[r2SCAN] cubic Mn₂NTi₄ (Fd3̄m, #227): ΔHf = -0.66 eV/atom
[r2SCAN+rVV10] orthorhombic La₂O₅Sn₂ (Pnma, #62): ΔHf = -2.75 eV/atom
[HSE06] Ni2Mo3O8 (P63mc): ΔHf = -1.80 eV/atom
[r2SCAN] ZrFe5Ge (Cmcm): ΔHf = -0.05 eV/atom
[r2SCAN] Al3B8 (Immm): ΔHf = 0.01 eV/atom
[HSE06] triclinic AsK₈O₂₄ReSr₂W₄ (P1, #1), ISPIN = 1: ΔHf = -2.20 eV/atom
[r2SCAN] hexagonal GeNiTi (P6₃mc, #186): ΔHf = -0.71 eV/atom
[r2SCAN] orthorhombic perovskite terbium orthoferrite: ΔHf = -2.84 eV/atom; vs measured: formation enthalpy = -1384 kJ/mol (compiled experimental thermochemistry)